Simulation summary

Experimentally, TiO2 (I41/amd) has a volume of 11.36 Å³/atom (diffraction). At the r2SCAN+U+rVV10 level, anatase titania shows an atomic volume of 11 Å³ per atom.
At the r2SCAN+rVV10 level, ZnBeGe2As4 (I-4) shows an atomic volume of 21 Å³ per atom.
At the DFT-r2SCAN level, Ga3Zr4Ge (Imm2) shows an atomic volume of 19 Å³ per atom.
As measured, CuErAs2 (P4/nmm) has a volume of 18.30 Å³/atom (293 K, diffraction). According to r2SCAN+rVV10, CuErAs2 (P4/nmm) has an atomic volume of 18 Å³ per atom.
At the DFT-r2SCAN level, SrCu16Fe7Sn8Se32 (I-42m) shows an atomic volume of 23 Å³ per atom.
Measurements on Ga2Se3 (Cc) find a volume of 24.56 Å³/atom (diffraction). At the HSEsol level, beta-digallium triselenide shows an atomic volume of 24 Å³ per atom.
At the DFT-r2SCAN level, ZnNi3Ho4 (Pmm2) shows an atomic volume of 20 Å³ per atom.
According to r2SCAN+rVV10, In3Se2S2 (C2/m) has an atomic volume of 24 Å³ per atom.
At the r2SCANh level, Y7ScNb8O32 (C2) shows an atomic volume of 12 Å³ per atom.
According to DFT-PBEsol, Pd2Ca3 (R-3) has an atomic volume of 25 Å³ per atom.
According to DFT-r2SCAN, SrBa4O5 (I4/m) has an atomic volume of 20 Å³ per atom.
According to HSE06+D3, Bi3SbTe6 (R-3m) has an atomic volume of 32 Å³ per atom.